Calculated properties

YInAl<sub>2</sub>O<sub>6</sub> (R32)
functional: DFT-PBEsol
volume: 10 Å³ per atom

Sc<sub>3</sub>InGa<sub>2</sub>N<sub>6</sub> (Cm), Sc<sub>Ga</sub><sup>0</sup> (site 1 of 2), simulation box of 24 atoms
functional: DFT-PBEsol
calculated widest gap near the Fermi level: 1.142 eV
calculated gap between filled and empty levels: 1.142 eV

LiAsSe2 (C2/m), (110) surface, 10.8 Å film
functional: DFT-PBE
calculated band gap: 0.5 eV
measured: bulk LiAsSe2 (Cc): band gap 1.11 eV (powder)

Fe<sub>3</sub>Co<sub>4</sub> (I4mm), Pd<sub>Co</sub> (site 3 of 4), 25% Pd-doped
functional: DFT-PBE
remark: doubtful
density of states within about 0.4 eV of the Fermi level: 1.289 states/eV per atom
spin polarisation near the Fermi level: -18.01 %
net spin moment of the cell: 11.05 μB
largest spin moment on one atom: 2.779 μB